Calculated properties

compound	symmetry	system	functional	remark	ionization potential (IP) [eV]	measured
ordered Sc0.5In0.5N(11-20) surface	P3m1, no. 156	3.6 Å thick film	r2SCAN+D3(BJ)-ATM	-	4.65	-
Y2MnAsO8(100) surface	I-4m2, no. 119	7.1 Å thick film	HSE	-	7.71	-
Sn3GeS4Se4	Pm, no. 6	2D slab, 1 layer thick	optB88-vdW	-	6.28	-
Zr3Al2O(001) surface	P4_132, no. 213	5.5 Å thick film	GGA-PBEsol	-	3.49	-
Pt3S2TeSe3	-	sheet	HSE	doubtful	5.98	-
SrCaAg2As2(11-20) surface	P-3m1, no. 164	8.9 Å thick film	r2SCAN+rVV10	-	3.69	-
ordered InTe0.5Se0.5	-	2D slab	LDA	doubtful	5.91	-
Mg2STe	I-42d	(110) surface, 10.7 Å film	MS1	-	5.94	-
Cd2HgSe2Te(010) surface	Cm, no. 8	8.8 Å thick film	GGA-PBEsol	-	5.43	-
LiCdPSe4	I-4	(100) surface, 9.3 Å film	GGA-PBEsol	-	5.75	-
BiF3	P-3c1	(0001) surface, 3.6 Å film	r2SCAN+SOC	-	8.42	-
bismuth(III) sulfide (Bi2S3)	R-3c, no. 167	(0001) slab, 9.3 Å thick film	r²SCAN	-	4.94	-
ordered Si0.5Ge0.25Sn0.25(100) surface	Ama2, no. 40	H-terminated 8.0 Å slab	HLE17	-	5.98	-
SrCaMgP2	-	(110) film, about 8 Å thick (on the ordered crystal's own axes), with Hg for the outermost Ca	r²SCAN	-	3.93	-
Sr3In2As4(010) surface	C2/m, no. 12	8.7 Å thick film	GGA-PBEsol	-	3.79	-
B4PAs2Sb	Cm	(010) surface, 3.4 Å film	GGA-PBEsol	-	5.30	-
CsAuF6	R-3	(11-20) surface, 11.9 Å film	GGA-PBEsol	-	8.69	-
WSSe	Pnnm	sheet, 1 layer	LDA	-	5.72	-
BaTiV2O8(10-10) surface	P-3m1, no. 164	9.5 Å thick film	r²SCAN	-	7.53	-
KMoPO5Cl(100) surface	P4/nmm, no. 129	12.9 Å thick film	r2SCAN+rVV10	-	5.88	-
GdNbO4	I41/a	(001) surface, 11.0 Å film	HSE	-	8.19	-
SrAuAs(11-20) surface	P-6m2, no. 187	4.4 Å thick film	HSE	-	3.78	-
Rb2PdCl3I(110) surface	Amm2, no. 38	4.1 Å thick film	sX-LDA	-	6.55	-
BaSr2Mg2In2(11-20) surface	R-3m, no. 166	5.2 Å thick film	AM05	-	1.69	-
Al2O3	C2/c	(010) surface, 5.7 Å film	HSEsol	-	8.22	-
Ag2SiSe3(010) surface	P2_1/c, no. 14	10.3 Å thick film	HISS+SOC	-	6.33	-
germanium monosulfide (GeS)	R3m, no. 160	(11-20) slab, 5.6 Å thick film	PBEsol+SOC	-	4.71	GeS (orthorhombic layered, Pnma): ionisation energy 5.74 eV (XPS)
Pb4SnSSe4(11-20) surface	R3m, no. 160	6.4 Å thick film	TASK	-	4.38	-
yttrium disulfide (YS2)	C2/m, no. 12	(010) slab, 8.5 Å thick film	HSE	-	5.58	-
silicon phosphide (SiP)	R3m, no. 160	2D slab, 1 layer thick	r²SCAN	-	6.19	-
CaBi2O4	C2/m	(001) surface, 6.1 Å film	GGA-PBEsol	-	5.52	-
TlHCl2	P2_1/m, no. 11	2D slab, 1 layer thick	HISS+SOC	-	7.71	-